Pb2UTeO8 (P21/c): theory against experiment

Volume. Calculations give 14.66 Å³/atom with r2SCAN+rVV10, 14.76 Å³/atom with PBEsol, 15.09 Å³/atom with HSE06, 15.64 Å³/atom with MACE-MPA-0 (machine-learned potential), 14.34 Å³/atom with LDA+U and 14.95 Å³/atom with r2SCAN. Measurements give 14.77 Å³/atom (296 K, diffraction).